DFT results

N3Nb2V in Pmn21
functional: PBE
a: 2.908 angstrom
b lattice parameter: 8.426 angstrom
lattice parameter c: 5.007 angstrom
density ρ: 7.546 g/cc
average nearest-neighbor distance: 2.154 angstrom
closest atom–atom distance: 2.144 angstrom

Hf4N3 in R3m
functional: PBEsol
a: 3.165 angstrom
lattice parameter c: 31.42 angstrom

GeSi9 in Cm
functional: PBEsol
B_0: 91 GPa

skippenite (Bi2Se2Te) in R-3m, isolated sheet, 3L
functional: PBE+D3(BJ)
electron affinity χ: 4.81 eV

BiSbSeTe2 in C2/m, isolated sheet, number of layers: 1
functional: HSE06@PBE
computed band gap: 1.10 eV

NbO5V in P1
functional: AM05
computed maximum gap around the Fermi energy: 1.734 eV
computed gap between the highest occupied and lowest unoccupied levels: 1.734 eV

LaAu in Cmcm, (010) surface, 11.4 Å film
functional: vdW-DF
computed band gap: 0.00 eV

delafossite CuLaO2 (11-20) surface, 5.8 Å thick film
functional: r²SCAN
average nearest-neighbor distance: 1.921 angstrom
extent of the slab's atomic coordinates along the surface normal: 3.639 angstrom
closest atom–atom distance: 1.787 angstrom

NNbTa in P31m, substitutional C on the N site (site 1 of 2), 1-in-9 replacement
functional: PBEsol
electronic density of states near the Fermi level (within about 0.4 eV): 0.359 states/eV per atom

L10 FePt (110) surface in P4/mmm, 5.7 Å thick film
functional: PBEsol
remark: doubtful
spin polarization around the Fermi energy: -52.11 %

InO3Sc in R3c
functional: PBEsol
remark: without LO-TO splitting
highest optical phonon frequency at Γ: 624 cm-1

BGaNSb in R3m
functional: PBEsol
a: 3.465 angstrom
lattice parameter c: 17.34 angstrom
density ρ: 5.978 g/cc
average nearest-neighbor distance: 1.849 angstrom
closest atom–atom distance: 1.541 angstrom

AsGa2P in R3m
functional: r²SCAN
computed band gap: 1.55 eV
observed: AsGa2P (alloy, F-43m): band gap 2.0 eV (300 K)

MoB-type BW (110) surface, 4.4 Å thick film
functional: LDA
average nearest-neighbor distance: 2.022 angstrom
extent of the slab's atomic coordinates along the surface normal: 2.713 angstrom
closest atom–atom distance: 1.779 angstrom

rock-salt MgO (110) surface, 22.3 Å thick film
functional: PBE
electron affinity χ: 2.42 eV
observed: MgO (Fm-3m): electron affinity 1 eV

Sn2SiGeO8 in Immm
functional: LDA
B_0: 244 GPa